- Au3NbSeS2Te (Cm): PBEsol (remark: doubtful) orientationally averaged electronic relative permittivity εr,∞ 8.994, isotropically averaged refractive index n(λ → ∞) 2.999
- MgCd5Te6 (R3): WC calculated Eg 0.85 eV
- Ge3Si2C (I-4m2): r²SCAN density of electronic states g(E) within roughly 0.2 eV on either side of the Fermi level 0.024 states/eV per atom
- wurtzite CdTe, at 8 GPa: HSEsol volume per atom 29.8 Å3/atom; vs experiment: CdTe (F-43m) at ambient pressure: volume 34.01 Å³/atom (diffraction)
- MgHf3N4 (Pm-3m): HISS lowest Γ-point phonon frequency excluding acoustic modes (imaginary reported as negative) 148.4 cm-1
- 2H-VTe2 (P63/mmc): vdW-DF2 (remark: without LO-TO splitting) ω_max(Γ) 245 cm-1
- GaAlAsSb (Pmc21), +1% (100) biaxial strain, out-of-plane dimension fixed: PET-MAD-S 1.6+D3(BJ) (machine-learned potential) lowest Γ-point phonon frequency excluding acoustic modes (imaginary reported as negative) 57.29 cm-1
- Au4AgIn (C2/m): HSE06 formation energy from the elements -0.12 eV atom⁻¹